RuAl5 intermetallic in P-3m1, no. 164 by DFT-r2SCAN → phonon-induced electrical resistivity parallel to the basal plane at 300 K 5.270 μΩ cm, phonon contribution to the c-axis resistivity at 300 K 5.543 μΩ cm, electron-phonon interaction constant lambda 0.417, electron mean free path at 300 K 16.54 nm
lithium zirconium iridium silicide (LiZrIrSi) in F-43m, no. 216 by TM → ΔHf -0.83 eV per atom
mercury zinc telluride (Hg3Zn2Te5) in R3m, no. 160 by Stillinger-Weber (force field) → atomic volume 31.4 Å³ per atom
TiMoGe4 in F222 by TM → atomic volume 15.1 Å³ per atom
GeSiC2 in P-4m2, no. 115 by DFT-PBEsol → n_avg (long-wavelength limit, mean over directions) 2.753
Au2Al2S3Se in C2, no. 5, constrained to the Ag2Al2S3Se lattice by DFT-r2SCAN → total (electronic + ionic) dielectric constant 10.3
Cu2CdSiSSe3 in Cm, no. 8, uniaxially strained by -0.8% along [100] by PET-MAD-S 1.6+D3(BJ) (machine-learned potential) (remark: without LO-TO splitting) → highest-frequency Γ mode without LO–TO splitting 456 1/cm
InYAl4 intermetallic in P-3m1, no. 164 by PET-OMat-S (machine-learned potential) → ΔHf -0.22 eV per atom
ZnNiCu in Imma by DFT-PBEsol → bulk modulus 152 GPa
WRu4Al3 intermetallic in I4/mmm, no. 139, uniaxially strained by -0.75% along [100] by DFT-PBEsol → electronic density of states near the Fermi level (within about 0.2 eV) 0.337 states/eV per atom, uniaxial stress (+ tensile, − compressive) -2.554 GPa
sodium nickel bromide (Na2NiBr5) in I4mm, no. 107 by PBEsol+SOC → maximum spin magnetic moment on a single atom 0.632 Bohr magnetons, largest absolute orbital contribution to an atom's magnetic moment 0.017 Bohr magnetons
HfFeIrIn intermetallic in F-43m, no. 216, under biaxial strain of +1.2% in the (110) plane by PET-MAD-S 1.6 (machine-learned potential) → E_strained − E_unstrained 4.906 meV/atom, mean in-plane stress σ∥ (positive = tensile) 4.046 GPa
W2ZrMoS8 in P3m1 by rVV10 → calculated band gap 0.00 eV
NaLiCdTiO4 in I-4, no. 82, under biaxial strain of -1.5% in the (001) plane by DFT-r2SCAN → atomic volume 13.3 Å³ per atom
PtTe5 in Cmmm by optB88-vdW → electronic density of states near the Fermi level (within about 0.2 eV) 0.325 states/eV per atom
sodium praseodymium selenide (NaPrSe2) in R-3m, no. 166 by DFT-r2SCAN → electronic density of states near the Fermi level (within about 0.2 eV) 0.802 states/eV per atom, avg. Fermi velocity vF 0.442 10⁵ m/s, spin polarization near EF 100 %, maximum spin magnetic moment on a single atom 2.031 Bohr magnetons
Ti2MoPd intermetallic in P4/mmm, no. 123 by MACE-MPA-0 (machine-learned potential) → atomic volume 15.9 Å³ per atom
Ga4PAs2Sb in Pmm2, no. 25 by DFT-r2SCAN → density ρ 5.136 g/cm3, avg. NN distance rNN 2.435 angstrom, a 4.053 angstrom, lattice parameter b 8.119 angstrom, length of lattice vector c 5.714 angstrom, ⟨dNN⟩ (Ga site, 4-fold coordination) 2.484 angstrom
rock-salt HfC in Fm-3m, +1.5% uniaxial strain along [110], other dimensions held by DFT-HSE06 → electronic density of states near the Fermi level (within about 0.2 eV) 0.098 states/eV per atom, E_strained − E_unstrained 4.205 meV/atom, uniaxial stress (+ tensile, − compressive) 7.216 GPa
wurtzite InSb by WC → atomic volume 34.3 Å³ per atom; vs measured: InSb (F-43m): volume 34.12 Å³/atom (diffraction)
Cs2Cd2SSe2 in C2/m, -2% biaxial strain in the (100) plane by RS-DDH → calculated direct gap Eg,dir 2.893 eV
Zr2CrAu intermetallic in Fm-3m, no. 225, constrained to the Zr2MoAu lattice by BLYP+SOC → magnetic moment per atom 0.00 Bohr magnetons per atom
Ga5N2AsSb2 in Cm, no. 8 by DFT-r2SCAN → first-shell ⟨d⟩ at the Ga site 2.048 angstrom
BaSbAs in P3m1, no. 156 by DFT-PBEsol → atomic volume 31.2 Å³ per atom
V4FeW3 intermetallic in Im-3m, no. 229 by DFT-r2SCAN → ΔHf -0.02 eV per atom
Ag2CuAl3 intermetallic in P-3m1, no. 164 by rSCAN → atomic volume 15.3 Å³ per atom
hafnium titanium silicide (HfTiSi) in Ima2, no. 46 by DFT-HSE06 → electronic density of states near the Fermi level (within about 0.2 eV) 0.311 states/eV per atom
NbAu4 intermetallic in I4/m, no. 87 by DFT-PBEsol → lowest zone-centre optic mode frequency (negative when imaginary) 82.38 1/cm
BaSr5Si2O10 in Fmm2, no. 42, under biaxial strain of -1.2% in the (001) plane by DFT-r2SCAN → longest Si–X distance (X = first-shell neighbor) 1.636 angstrom, strain perpendicular to the (001) plane 1.088 %
strontium calcium lithium nitride (SrCa2LiN) in P4/mmm, no. 123, constrained to the SrCa2AgN lattice by DFT (LDA) → electronic density of states near the Fermi level (within about 0.2 eV) 0.713 states/eV per atom
calcium magnesium nitride (Ca2MgN2) in C2/m, no. 12, under biaxial strain of -1% in the (001) plane by r2SCAN+D3(BJ)-ATM → atomic volume 16.9 Å³ per atom
In4NAs3 in Amm2, no. 38 by DFT-HSE06 → calculated band gap 0.00 eV